Simulation summary

PBEsol predicts that barium cobalt niobium oxide (Ba3CoNb2O9) (P-3m1) has an average DOS within approximately ±0.4 eV of the Fermi level of 0.226 states/eV per atom, an electron spin polarization in an energy window around EF of -96.55 % and a max. atomic spin moment ms of 2.583 Bohr magnetons. Measurements on it find an ordered moment of 0.97 μB (for Co, 0.24 K, neutron powder diffraction).